Relaxed structures from a DFT study of Cr on Hf's site in HfZrO4 (Cmmm)

They can include metastable forms and reference structures, such as a clean host or a free molecule. Learned potentials proposed many of the starting structures, and made any amorphous part.

A periodic cell (CrHf11O48Zr12, charge +1, atomic moments summing to 1 μB), relaxed in r2SCAN with forces of up to 0.15 eV/Å left:
72
Lattice="6.855 -6.8707 0 -6.855 -6.8707 0 0 0 -9.7154" pbc="T T T"
Cr 0 -13.736 -9.712
Hf -3.426 -10.301 -9.708
O -1.348 -10.281 -9.708
O 1.35 -10.281 -9.708
Hf 3.428 -10.301 -9.708
O -4.957 -6.866 -9.708
O -2.121 -6.866 -9.708
Hf 0.001 -6.865 -9.707
O 2.123 -6.866 -9.708
O 4.959 -6.866 -9.707
O -1.348 -3.45 -9.708
O 1.35 -3.45 -9.709
O 0.001 -12.48 -8.238
O 0.001 -1.252 -8.239
Zr 0.002 -10.312 -8.105
O -3.445 -8.972 -8.092
O 3.447 -8.972 -8.092
O 0.001 -8.193 -8.093
Zr -3.452 -6.866 -8.082
Zr 3.452 -6.866 -8.081
O 0.001 -5.538 -8.092
O -3.445 -4.759 -8.092
O 3.447 -4.759 -8.092
Zr 0.001 -3.418 -8.105
Hf 0.001 -13.736 -6.5
Hf -3.426 -10.301 -6.472
O -1.341 -10.338 -6.481
O 1.342 -10.338 -6.481
Hf 3.429 -10.301 -6.472
O -4.79 -6.867 -6.473
O -2.098 -6.866 -6.487
Hf 0 -6.866 -6.474
O 2.099 -6.866 -6.486
O 4.791 -6.867 -6.473
O -1.341 -3.393 -6.48
O 1.342 -3.393 -6.48
O 0.001 -12.431 -4.851
Zr 0.001 -10.315 -4.85
O 0.001 -8.191 -4.85
Zr -3.427 -6.866 -4.85
O 0.001 -5.541 -4.85
O -3.406 -4.755 -4.851
O 3.407 -4.755 -4.851
Zr 0.001 -3.417 -4.851
O 0.001 -1.3 -4.85
O -3.405 -8.977 -4.85
O 3.407 -8.977 -4.85
Zr 3.428 -6.866 -4.85
Hf 0.001 -13.738 -3.207
Hf -3.427 -10.302 -3.229
O -1.34 -10.339 -3.22
O 1.342 -10.339 -3.22
Hf 3.428 -10.302 -3.229
O -4.79 -6.865 -3.228
O -2.097 -6.866 -3.214
Hf 0.001 -6.866 -3.227
O 2.099 -6.866 -3.213
O 4.792 -6.865 -3.227
O -1.34 -3.394 -3.22
O 1.343 -3.394 -3.22
Zr 0.001 -10.31 -1.596
O -3.446 -8.972 -1.609
O 3.447 -8.972 -1.609
O 0.001 -8.193 -1.608
Zr -3.451 -6.866 -1.619
Zr 3.452 -6.866 -1.62
O 0.001 -5.539 -1.608
O -3.446 -4.76 -1.608
O 3.447 -4.76 -1.608
Zr 0 -3.421 -1.596
O 0 -12.482 -1.46
O 0.001 -1.251 -1.464

A periodic cell (CrHf11O48Zr12, charge +2), relaxed in DD-RSH-CAM with forces of up to 0.33 eV/Å left:
72
Lattice="6.855 -6.8707 0 -6.855 -6.8707 0 0 0 -9.7154" pbc="T T T"
Cr -6.781 -6.867 -9.652
O -2.132 -6.871 -9.713
Hf -0.053 -6.871 -9.67
O 0.016 -12.437 -8.177
O 0.014 -1.3 -8.179
Zr 0.009 -10.349 -8.116
O -3.444 -8.985 -8.101
O 3.453 -8.951 -8.122
O -0.003 -8.197 -8.101
Zr -3.513 -6.87 -8.111
O -0.003 -5.543 -8.101
O -3.442 -4.755 -8.101
O 3.452 -4.789 -8.122
Zr 0.008 -3.39 -8.12
Zr 3.292 -6.87 -8.017
Hf 6.824 -6.868 -6.608
Hf -3.417 -10.308 -6.484
O -1.318 -10.327 -6.491
O 1.332 -10.308 -6.487
O -4.798 -6.871 -6.475
O -2.146 -6.87 -6.484
Hf -0.078 -6.871 -6.495
O 4.729 -6.871 -6.499
Hf -3.418 -3.432 -6.484
O -1.317 -3.411 -6.492
O 1.331 -3.43 -6.488
O 2.072 -6.87 -6.45
O -0.021 -12.422 -4.897
Zr 0.009 -10.296 -4.878
O -3.426 -8.983 -4.857
O 3.431 -8.967 -4.856
O -0.035 -8.199 -4.866
Zr -3.459 -6.87 -4.873
Zr 3.467 -6.87 -4.862
O -0.036 -5.542 -4.867
O -3.426 -4.757 -4.857
O 3.431 -4.773 -4.857
Zr 0.009 -3.446 -4.877
O -0.021 -1.319 -4.899
Hf 6.838 -6.873 -3.423
Hf -0.072 -6.87 -3.291
O 2.071 -6.871 -3.27
Hf -3.415 -10.308 -3.243
O -1.31 -10.344 -3.224
O 1.326 -10.326 -3.225
O -4.835 -6.869 -3.208
O -2.135 -6.871 -3.248
O 4.781 -6.87 -3.196
Hf -3.416 -3.434 -3.243
O -1.312 -3.399 -3.225
O 1.328 -3.419 -3.226
Zr 3.284 -6.871 -1.693
Zr 0.006 -10.142 -1.621
O -3.425 -8.983 -1.63
O 3.452 -8.945 -1.607
O -0.002 -8.158 -1.63
Zr -3.461 -6.87 -1.608
O -0.002 -5.585 -1.629
O -3.425 -4.758 -1.63
O 3.454 -4.796 -1.607
Zr 0.006 -3.598 -1.622
O 0.026 -12.461 -1.477
O 0.031 -1.285 -1.488
Hf -3.424 -10.297 -0.005
O -1.318 -10.303 -0.028
O 1.333 -10.28 -0.028
O -4.819 -6.868 -0.029
O 2.106 -6.87 -0.006
O 4.964 -6.868 -0.025
O 1.335 -3.463 -0.029
Hf -3.424 -3.443 -0.005
O -1.319 -3.437 -0.029
